Simulation summary

Formula	Symmetry	Case	experimental value	Method	Result
Pt2B	P63/mmc	+1.5% biaxial strain in the (0001) plane	-	DFT-r2SCAN	lattice constant a 2.970 Å; cell length c 10.21 Å; ρ_calc 17.07 g/cm^3; nearest-neighbor distance averaged over all atoms 2.193 Å; shortest B–X distance (X in the first shell) 2.193 Å; longest B–neighbour distance in the first coordination sphere 2.193 Å
Sc3Zn4Si2	P-62m	-	-	DFT-r2SCAN	lattice constant a 6.461 Å; cell length c 4.087 Å; ρ_calc 5.087 g/cm^3; nearest-neighbor distance averaged over all atoms 2.605 Å
orthorhombic BaSi2	-	uniaxially strained by +1% along [001]	BaSi2 (Pnma): a = 8.92, b = 6.75, c = 11.57 Å (diffraction, on the paper's own axes); unstrained BaSi2 (orthorhombic BaSi2 type, Pnma): density = 3.54 g/cm³	DFT-r2SCAN	lattice constant a 9.013 Å; lattice parameter b 6.740 Å; cell length c 11.72 Å; ρ_calc 3.612 g/cm^3; nearest-neighbor distance averaged over all atoms 2.734 Å; shortest Si–X distance (X in the first shell) 2.387 Å
ZrMo2O8	C2/c	-2% uniaxial strain along [100]	ZrMo2O8 (C2/c): a = 11.433, b = 7.935, c = 7.46 Å (single crystal, single-crystal diffraction, on the paper's own axes); unstrained ZrMo2O8 (monoclinic, C2/c): density = 4.771 g/cm³ (powder, X-ray density, X-ray diffraction)	DFT-r2SCAN	lattice constant a 11.25 Å; lattice parameter b 8.050 Å; cell length c 7.479 Å; ρ_calc 4.743 g/cm^3; nearest-neighbor distance averaged over all atoms 1.827 Å; shortest Mo–X distance (X in the first shell) 1.679 Å
strontium gold nitride Sr2AuN	R3m	-	-	DFT-HSE06	lattice constant a 3.870 Å; cell length c 22.74 Å; ρ_calc 6.524 g/cm^3; nearest-neighbor distance averaged over all atoms 2.782 Å
SnB2TiS6	R-3	+0.5% biaxial strain in the (0001) plane	-	DFT-HSE06	lattice constant a 6.010 Å; cell length c 19.49 Å; ρ_calc 3.110 g/cm^3; nearest-neighbor distance averaged over all atoms 1.984 Å; shortest S–X distance (X in the first shell) 1.813 Å; longest S–neighbour distance in the first coordination sphere 1.813 Å
SnGe5S2Te4	Cm	-	-	DFT-r2SCAN	lattice constant a 18.91 Å; lattice parameter b 4.102 Å; cell length c 8.738 Å; ρ_calc 5.458 g/cm^3; nearest-neighbor distance averaged over all atoms 2.689 Å; cell angle beta (conventional cell) 108.5 degrees
Sr-Mg-Ni-Ga compound SrMgNiGa	R3m	-	-	DFT-r2SCAN	lattice constant a 4.289 Å; cell length c 17.50 Å; ρ_calc 4.294 g/cm^3; nearest-neighbor distance averaged over all atoms 2.718 Å
Sr3AsCl3	Pm-3m	-	-	DFT-r2SCAN	lattice constant a 6.090 Å; ρ_calc 3.265 g/cm^3; nearest-neighbor distance averaged over all atoms 3.045 Å
Ca2Si3GeO10	P-1	-	-	DFT-r2SCAN	lattice constant a 5.298 Å; lattice parameter b 5.351 Å; cell length c 6.667 Å; ρ_calc 3.952 g/cm^3; nearest-neighbor distance averaged over all atoms 1.735 Å
tantalum aluminum silicide TaAlSi	P3_212	-	-	DFT-r2SCAN	lattice constant a 4.873 Å; cell length c 6.742 Å; ρ_calc 8.480 g/cm^3; nearest-neighbor distance averaged over all atoms 2.646 Å
hafnium molybdenum carbide HfMoC	Fmmm	-	-	DFT-PBEsol	lattice constant a 5.056 Å; lattice parameter b 7.709 Å; cell length c 7.829 Å; ρ_calc 12.47 g/cm^3; nearest-neighbor distance averaged over all atoms 2.382 Å